Simulation summary

CoCuInSb (Pmn2_1, orthorhombic) / PBEsol / calculated electronic band gap: 0.00 eV
Zn4AlIn3N4O4 (P1) / N12-SX / calculated electronic band gap: 2.07 eV
WRh8, (110) thin film, approx. thickness: 11 Å, orientation: {100} (parent cubic basis), substitution: Pt for outermost Rh / HSE06 / calculated electronic band gap: 0.00 eV
Sc2ZrN3, (001) thin film, approx. thickness: 10 Å, orientation: {110} (parent cubic basis), substitution: Al for outermost Sc / HSE06 / calculated electronic band gap: 0.00 eV
RhTeBr (C2/m, monoclinic), 2D slab, 1 monolayer / LDA / calculated electronic band gap: 0.96 eV
TiV5Ag8 (Amm2, orthorhombic) / PBEsol (remark: doubtful) / calculated electronic band gap: 0.00 eV
V2AlN (P6_3/mmc, hexagonal) / HSEsol / calculated electronic band gap: 0.00 eV
BaPdZn2(001) (Cmcm, orthorhombic), 15.1 Å thick film / r2SCAN / calculated electronic band gap: 0.00 eV
Rh8Co (I4/mmm), (001) surface, 3.7 Å film / PBEsol+DMFT (remark: not the ground state) / calculated electronic band gap: 0.00 eV
W3S2 (I4/mmm) / HSE06 / calculated electronic band gap: 0.00 eV
Y4RuIr2(0001) (R-3m, rhombohedral), 15.5 Å thick film / HSEsol / calculated electronic band gap: 0.00 eV
PtTe2 (P6_3mc, hexagonal), 2D slab, 3L / LDA (VWN) / calculated electronic band gap: 0.00 eV; vs measured: PtTe2 (layered 1T, P-3m1): band gap = 0.5 eV (monolayer, scanning tunneling spectroscopy)
Ag4Zn(110) (C2/m, monoclinic), 10.2 Å thick film / vdW-DF3-opt2 / calculated electronic band gap: 0.00 eV
HfZr2MoC4(010) (C2/m, monoclinic), 4.8 Å thick film / r2SCAN / calculated electronic band gap: 0.00 eV
Hf2Ta2CN3 (P-3m1), (11-20) surface, 4.6 Å film / HSE06 / calculated electronic band gap: 0.00 eV
MgTa2O6 (C2/m, monoclinic) / evGW@r2SCAN / calculated electronic band gap: 7.40 eV; vs measured: MgTa2O6 (P42/mnm): band gap = 4.28 eV (absorption edge in optical transmission)
LaAu2GaSn (P4/nmm), (100) surface, 4.5 Å film / PBEsol / calculated electronic band gap: 0.00 eV
Ca3AgIn2 (P4/mmm, tetragonal) / HSE06 / calculated electronic band gap: 0.00 eV
Sn2Ge3Se2Te3 (R3m, rhombohedral) / r2SCAN / calculated electronic band gap: 0.30 eV
Sc2Ag2Al (Cmmm), (110) surface, 8.4 Å film / OFR2 / calculated electronic band gap: 0.00 eV
Cd4HgS4Se (Imm2), (010) surface, 4.2 Å film / HISS / calculated electronic band gap: 2.84 eV
InGa4N2As3(11-20) (R3m, rhombohedral), 5.6 Å thick film / HSE06 (remark: doubtful: the cell's symmetry or starting geometry may have kept it from a lower structure) / calculated electronic band gap: 1.22 eV
Cr8Ru5, (10-11) thin film, ~8 Å thick / HSE06 / calculated electronic band gap: 0.00 eV
Be2Nd2SiO7(100) (P-42_1m, tetragonal), 3.7 Å thick film / HSE06 / calculated electronic band gap: 4.94 eV